Calculated properties

1. alpha-ThSi2-type LaGe2, Si incorporated on the Ge sublattice (Si_Ge), substituted fraction x = 1/20: r2SCAN+SOC density of states within about 0.4 eV of the Fermi level 0.433 states/eV per atom
2. Zr3Ti2NbN6 (space group P3m1): v2-sregTM density of states within about 0.4 eV of the Fermi level 0.394 states/eV per atom
3. Ir2Al3 (space group P-3m1), neutral Al vacancy (6-fold site), 45-atom cell: r2SCAN+SOC density of states within about 0.4 eV of the Fermi level 0.458 states/eV per atom
4. ordered TiMoS3.5Te0.5 (space group P3m1): HSE06+D3(BJ) density of states within about 0.4 eV of the Fermi level 0.214 states/eV per atom, spin polarisation near the Fermi level 30.98 %, largest spin moment on one atom 0.536 μB
5. BaRhIrSn2 (space group P4/nmm): r2SCAN meta-GGA density of states within about 0.4 eV of the Fermi level 0.637 states/eV per atom
6. MgPd4Ag4 (space group I4/mmm): DFT (PBEsol) density of states within about 0.4 eV of the Fermi level 0.420 states/eV per atom
7. Cu4Zn3 (space group I4/mmm), Mg incorporated on the Zn sublattice (Mg_Zn) (next to 6 Cu and 8 Zn), substituted fraction x = 1/15: r2SCAN meta-GGA density of states within about 0.4 eV of the Fermi level 0.253 states/eV per atom
8. Co2FeAl (space group Fm-3m): TM density of states within about 0.4 eV of the Fermi level 0.296 states/eV per atom, spin polarisation near the Fermi level 43.89 %, largest spin moment on one atom 2.747 μB [experiment: CoFe0.5Al0.5 (Pm-3m): ordered moment 2.68 μB (film, 10 nm, for Fe, 300 K, XMCD sum rules)]